Calculated properties

With r2SCAN+rVV10, we obtain for HfSiS(001)/monoclinic HfO2(10-1) (remark: this method failed a lab check: work of separation) an ideal work of separation of 0.884 J m⁻².
With r2SCAN+rVV10, we obtain for KCl(100)/CuAlTe2(001), coincidence cell 3 an ideal work of separation of 0.145 J m⁻², a minimum distance across the interface d_min of 3.71 Å and an interface dipole barrier of -0.102 eV.
With r2SCAN, we obtain for Be2F11H4Lu2N (#173) an atomic volume of 11 Å3/atom.
Calculations on SnO2(110) grown on Ca2SnO4(101) with r2SCAN+rVV10 with HSE06 band edges yield a VBO (SnO2 relative to Ca2SnO4) of -1.60 eV and a CBO (SnO2 relative to Ca2SnO4) of -3.22 eV.
Calculations on a Sb(0001)/SrCl2(111) Schottky contact with r2SCAN+rVV10 with HSE06 band edges (remark: this method failed a lab check: a barrier's change between two metals on one substrate) yield a Schottky barrier height for electrons of 2.76 eV and a Schottky barrier height for holes of 3.89 eV.
Calculations on a NbIr(101)/MgO(100) Schottky contact with r2SCAN+rVV10 with HSE06 band edges (remark: this method failed a lab check: a barrier's change between two metals on one substrate) yield a Schottky barrier height for electrons of 2.66 eV and a Schottky barrier height for holes of 4.03 eV.
With r2SCAN+rVV10 with HSE06 band edges, we obtain for NaI(100) grown on NaMgAs(001) a VBO (NaI relative to NaMgAs) of -1.67 eV and a CBO (NaI relative to NaMgAs) of 1.04 eV.
Calculations on K2BaCaNb2O8 (P-3m1) with G0W0@r2SCAN (with r2SCAN's spin-orbit coupling added) yield a theoretical G0W0+SOC direct band gap of 6.72 eV and a theoretical energy of the minimum direct gap above Eg in G₀W₀ with SO coupling of 0.00 eV.
With r2SCAN+rVV10, we obtain for NbSb2(10-1)/HfSe2(0001) a minimum distance across the interface d_min of 3.39 Å and an interface dipole barrier of -0.283 eV.
Calculations on Al0.125Ga0.875As/In0.4375Al0.5625P on GaAs(001) with HSE06+SOC yield a CBO (In0.4375Al0.5625P relative to Al0.125Ga0.875As) of -0.00465 eV, a VBO (Al0.125Ga0.875As relative to In0.4375Al0.5625P) of 0.742 eV, a theoretical energy gap of Al0.125Ga0.875As of 1.44 eV and a theoretical energy gap of In0.4375Al0.5625P of 2.18 eV.
With r2SCAN+rVV10, we obtain for ZrC(100)/rhombohedral GeTe(11-20) a minimum distance across the interface d_min of 1.97 Å and an interface dipole barrier of -0.713 eV.
With r2SCAN, we obtain for BiInMgO6Zn (#33) a theoretical density of 6.83 g/cc, a decomposition energy (negative if stable) of 11 meV/atom and a cohesive energy of 4.20 eV per atom.
With r2SCAN+rVV10 with HSE06 band edges, we obtain for a Nd(0001)/RuSi(110) Schottky contact (remark: this method failed a lab check: a barrier's change between two metals on one substrate; 4f levels left out) a Schottky barrier height for electrons of 0.454 eV and a Schottky barrier height for holes of 0.242 eV.
Calculations on Fd-3m Si(110) on F-43m InSb(110) with r2SCAN+rVV10 yield an ideal work of separation of 1.67 J m⁻², a minimum distance across the interface d_min of 2.53 Å and an interface dipole barrier of 0.836 eV.
Calculations on Pm-3m KMgF3(100) on Aem2 Bi2TeO5(100) with r2SCAN+rVV10 with HSE06 band edges yield a VBO (KMgF3 relative to Bi2TeO5) of -2.69 eV and a CBO (KMgF3 relative to Bi2TeO5) of 4.02 eV.
With r2SCAN, we obtain for D019 Ni3Zr an atomic volume of 13 Å3/atom. Experiment gives it a volume of 13.13 Å³/atom (diffraction).
With r2SCAN+rVV10, we obtain for IrO2(110)/BaZrO3(100) (remark: this method failed a lab check: work of separation) an ideal work of separation of 2.05 J m⁻².
Calculations on Zr3Te(110)/BeTe(110) with r2SCAN+rVV10 (remark: this method failed a lab check: work of separation) yield an ideal work of separation of 2.34 J m⁻².
With r2SCAN+rVV10, we obtain for P63/mmc Hf(0001) on P63/mmc Ta2AlC(0001) an ideal work of separation of 5.27 J m⁻², a minimum distance across the interface d_min of 3.04 Å and a contact potential difference Φ(Hf) − Φ(Ta2AlC) of -0.407 eV.
With r2SCAN+rVV10, we obtain for TeO2 on MoO3 (remark: unreliable, as it has next to no gap) an adhesion energy of 11.5 meV/Å^2 and an interlayer separation of 2.64 Å.
With r2SCAN, we obtain for CoSi3Ta8 (#67) a B0 of 230 GPa.
Calculations on a TiH2(101)/MgGeN2(100) Schottky contact with r2SCAN+rVV10 with HSE06 band edges (remark: this method failed a lab check: a barrier's change between two metals on one substrate) yield a Schottky barrier height for electrons of 1.44 eV and a Schottky barrier height for holes of 2.73 eV.
With r2SCAN+rVV10, we obtain for R-3m CuGaO2(01-12) on P-3m1 TiS2(0001) an ideal work of separation of 0.521 J m⁻², a minimum distance across the interface d_min of 2.79 Å and an interface dipole barrier of -0.951 eV.
With r2SCAN+rVV10 with HSE06 band edges, we obtain for Zn2SnO4(010) [spinel (110)] grown on cubic SrZrO3(110) a VBO (Zn2SnO4 relative to SrZrO3) of -0.224 eV and a CBO (Zn2SnO4 relative to SrZrO3) of -2.26 eV.